Computed values

Formula; Symmetry; Functional; ΔEf [eV per atom]; experiment
HfTl₂TeO₆; Fm-3m; r2SCANh; -1.74; -
SnCoF₇; Cmcm; r2SCAN+U; -2.41; -
Nb₂TlCTe₂; P-3m1; DFT-PBEsol; -0.48; -
PbMg2I6; R-3; vdW-DF-cx; -0.92; -
Al₂NiLu; Cmcm; DFT (r2SCAN); -0.68; -
URb₂O₄; I4/mmm; DFT (r2SCAN); -2.84; formation enthalpy -2.847 eV/atom (298.15 K, solution calorimetry)
GaAl2CrO6; Cm; r2SCAN+U; -2.77; -
PdNiF₆; R-3; r2SCAN+U; -1.80; -
Ca₂CsH₅; I4/mcm; DFT (r2SCAN); -0.54; -
HgIBr; Pmn2₁; r2SCAN+D4; -0.42; -
C14 ZrAl2; P63/mmc; DFT (r2SCAN); -0.61; formation enthalpy -40.8 kcal/mol, or -0.59 eV/atom (298 K)
V₃O₇; P2₁/m; r2SCAN+U; -2.30; V3O7 (C2/c): formation enthalpy -2327.9 kJ/mol (298 K)
GaLiSiO₄; R3; DFT (r2SCAN); -2.60; -
HfBe2C2; P-3m1; hybrid DFT (HSE06); -0.53; -
MoCl3; P63/mcm; r2SCAN+rVV10; -1.16; MoCl3 (phase not stated): formation enthalpy -92.5 kcal/mol (298 K)
Zr6Rh2Pt; I422; DFT (r2SCAN); -0.67; -